C4H4O2 (P-1): calculated and measured properties

Volume
- calculated, HSE06+D3: 10.18 Å³/atom
- calculated, rVV10: 9.791 Å³/atom
- calculated, r2SCAN+rVV10: 9.58 Å³/atom
- calculated, r2SCAN+D3(BJ): 9.751 Å³/atom
- experiment: 9.67 Å³/atom (298 K, diffraction)